compound & space group & method & result & experiment \\
\hline
KSrNbO4 & P4/nmm & r2SCAN & ν of the most intense IR absorption 64 cm⁻¹; IR intensity of the strongest mode 4131 km/mol per formula unit; volume-normalised total infrared band strength 88.68 km/mol per Å³; ratio of strongest-line to total infrared intensity (I$_{max}$/I$_{tot}$) 45 %; frequency of the highest optical mode at q = 0 neglecting LO–TO splitting 804 cm⁻¹ & - \\
CsKAs3 & Fmmm & r2SCAN & ΔH$_{f}$ -0.6 eV/atom & - \\
Y$_{2}$Cu$_{2}$Al & Cmmm & r2SCAN & lowest plasma frequency ω$_{p}$ along any direction 2.55 eV; highest Drude plasma frequency along any direction 5.17 eV; root-mean-square band velocity at E$_{F}$ 5.02 10⁵ m/s; resistivity–mean free path product 14.9 10⁻¹⁶ Ω m²; resistivity–mean free path product along the most favorable axis 10.8 10⁻¹⁶ Ω m²; ρλ along the worst axis 32.7 10⁻¹⁶ Ω m² & - \\
CsZn2Sb2 & I4/mmm & PBEsol & square-wire resistivity ρ (w = 8 nm, T = 300 K) 38.2 μΩ-cm & - \\
MgZnNF & P$\bar{6}$m2 & r2SCAN & net spin moment 0.0 μ_B/atom & - \\
TlInS2-II & R-3m & r2SCAN+rVV10 & average volume per atom 24 Å^3/atom & volume = 23.39 Å³/atom (diffraction) \\
In3SnPS3 & P3m1 & rev-vdW-DF2 & net spin moment 0.0 μ_B/atom & - \\
antiperovskite Mg$_{3}$AsN & Pm$\bar{3}$m & HSE06 & average volume per atom 15 Å^3/atom & - \\